DFT results

tetragonal MnNiAgGa intermetallic (P4mm) by GGA-PBE -> DOS within ~0.2 eV of EF 0.577 states/eV per atom, average vF 3.715 10⁵ m/s, spin polarisation near the Fermi level -31.38 %, maximum spin magnetic moment on a single atom 3.086 Bohr magnetons
monoclinic hafnium zirconium titanium silicide (Hf2ZrTiSi4) (Pm), biaxial ε∥ = -1.5%, (100) plane by GGA-PBEsol -> maximum distance from Hf to its first-shell neighbors 2.895 Å, ε⊥ (normal to the (100) plane) 0.805 %
rhombohedral IrCo intermetallic (R-3m), ε_[11-20] = -0.8%, uniaxial by PET-OMat-S (machine-learned potential) (remark: not the ground state) -> strain energy 1.011 meV per atom, stress along the uniaxial loading direction (positive for tension) -3.198 GPa
cubic Ti3Ag intermetallic (Pm-3m) by GGA-PBEsol -> Poisson's ratio (Voigt–Reuss–Hill average) 0.425, longitudinal sound velocity vl (polycrystalline) 4.890 km/s, transverse elastic wave velocity in the polycrystal 1.763 km/s, Debye temperature derived from elastic moduli 234.8 K
tetragonal zinc tin oxide (ZnSnO2) (P4mm) by HSE06@PBE -> calculated Eg^dir 2.635 eV
monoclinic Ga3As2Sb (Cm) by SevenNet-0 (machine-learned potential) -> average volume per atom 25.6 Å3/atom
tetragonal silver indium niobium oxide (AgInNb2O7) (I-4m2), at 2.5 GPa by GGA-PBEsol -> cell parameter a 3.830 Å, c-axis length 20.53 Å, density 5.739 g/cm^3, ⟨dNN⟩ 2.003 Å, mean distance d_avg of the 12 nearest atoms from the In site 2.625 Å
monoclinic indium gallium aluminum nitride (In2Ga3Al3N8) (Pm), biaxial ε∥ = -1%, (001) plane by PET-OMat-S (machine-learned potential) -> average volume per atom 12.2 Å3/atom
hexagonal tungsten molybdenum sulfide (WMoS4) (P-6m2), biaxial ε∥ = -1.5%, (0001) plane by GFN1-xTB (tight binding) (remark: doubtful: it relaxed to a cell whose proportions differ from the given one's by over 8%) -> effective mass of electrons 0.96 m0
TiTa2W2Cr (C2/m), +3.6% uniaxial strain along [100] by SevenNet-l3i5 (machine-learned potential) -> strain energy 9.109 meV per atom, stress along the uniaxial loading direction (positive for tension) 5.044 GPa
ferruccite (NaBF4) by HSE06@PBE -> calculated Eg^dir 10.56 eV
orthorhombic Hf3N2O3 (Cmcm), ε_[001] = +2.25%, uniaxial by rev-vdW-DF2 -> effective mass of electrons 0.90 m0
rhombohedral tantalum niobium tungsten carbide (Ta2Nb2WC5) (R-3m), biaxial ε∥ = -1%, (0001) plane by r²SCAN -> average volume per atom 11.0 Å3/atom
Hf2TiVO8 (Cm), -2.25% uniaxial strain along [001] by mBJ -> net magnetization 0.08 μB/atom
tungsten molybdenum telluride (WMoTe4), sheet by HSE06@PBE -> calculated Eg^dir 1.675 eV
orthorhombic Ag3Cu3In2 intermetallic (Pmm2) by LDA -> formation energy 0.00 eV atom⁻¹
orthorhombic tantalum oxide (Ta2O5) (Pmm2), ε_[100] = -0.5%, uniaxial by GGA-PBE -> effective mass of electrons 0.58 m0
rhombohedral indium gallium nitride (InGaN2) (R3m) by PET-OMAD-S (machine-learned potential) (remark: without LO-TO splitting) -> highest Γ-point phonon frequency 642 1/cm
hexagonal Ge3Hf3N8 (P-6) by GGA-PBE (remark: doubtful: it includes the strain energy of another functional's geometry) -> formation energy -0.62 eV atom⁻¹
tetragonal barium titanium tantalum oxide (Ba2TiTaO6) (P4/mmm), (001) biaxial strain, ε∥ = -3%, ε⊥ = 0 by GGA-PBEsol -> DOS within ~0.2 eV of EF 0.190 states/eV per atom, strain energy 38.92 meV per atom, average in-plane stress (tensile positive) -16.68 GPa
InBC (P63/mmc) by GGA-PBE -> average volume per atom 12.7 Å3/atom
Ti2Ru4AgAl3 (P4mm) by GGA-PBE (remark: doubtful: it includes the strain energy of another functional's geometry) -> formation energy -0.60 eV atom⁻¹
Ga4PAs3 (R3m), -4.5% uniaxial strain along [0001], other dimensions held by PW91 -> calculated band gap 0.50 eV [experiment: Ga4PAs3 (alloy, F-43m): band gap = 1.72 eV (film, photoluminescence)]
ZrGeSi2O8 (P3), at 4 GPa by PBE0@PBE -> calculated Eg^dir 7.405 eV